Compound  Space group  Case  expt.  Method  Remark  Result
α-lithium nitride  -  -  formation enthalpy -164 kJ/mol, or -0.425 eV/atom  DFT-r2SCAN  -  formation energy -0.45 eV per atom
γ-diantimony trioxide  -  -  Sb2O3 (orthorhombic beta (valentinite), Pccn): bulk modulus 40 GPa (powder, 300 K, synchrotron XRD in diamond anvil cell)  DFT-r2SCAN  -  bulk modulus 15 GPa
orthorhombic YCoSi2  #63  -  -  revTPSS  -  formation energy -0.87 eV per atom
trigonal LiTi3Te6  #164  -  -  r2SCAN+rVV10  -  formation energy -0.89 eV per atom
monoclinic BaMn3S4  #13  -  -  DFT-HSE06  -  formation energy -1.44 eV per atom
rhombohedral CaCuZnMnSe4  #160  -  -  DFT-r2SCAN  -  density 4.77 g/cm³; energy above competing phases 99 meV/atom; cohesive energy 3.58 eV/atom; states at Fermi level 0.40 per eV per atom
Bi2HgSe4  R-3m  -  -  r2SCAN+rVV10  -  volume 27.3 Å³ per atom
hexagonal FePtGa  #194  (10-13) slab  -  DFT-r2SCAN  perhaps lowered by a distortion  surface energy 1.35 J/m²
orthorhombic BaPt5In2  #44  -  -  DFT-r2SCAN  -  formation energy -0.67 eV per atom
monoclinic KBaNiIrO6  #12  -  -  DFT-r2SCAN  -  density 6.48 g/cm³; cohesive energy 4.73 eV/atom
triclinic Mg2Sc2Te5  #2  -  -  r2SCAN+rVV10  -  formation energy -1.23 eV per atom
monoclinic Cr2TiN2  #12  no spin  -  DFT-r2SCAN  -  density 6.24 g/cm³; cohesive energy 5.07 eV/atom; states at Fermi level 0.742 per eV per atom